YbAl3 (Pm-3m): calculated and measured properties

Density
- calculated, r2SCAN: 5.7 g/cm³
- calculated, PBEsol: 5.78 g/cm³
- measured: 5.683 g/cm³ (X-ray density)

Band gap
- calculated, r2SCAN: 0.00 eV
- calculated, PBEsol: 0.00 eV
- calculated, r²SCAN+D3(BJ)+SOC: 0.00 eV
- calculated, HSE06: 0.00 eV
- measured: 0 eV (a metal, no gap)

Debye temperature
- calculated, r2SCAN: 438 K
- measured: 453 K (polycrystal, from elastic constants, room-temperature sound speeds from resonant ultrasound spectroscopy)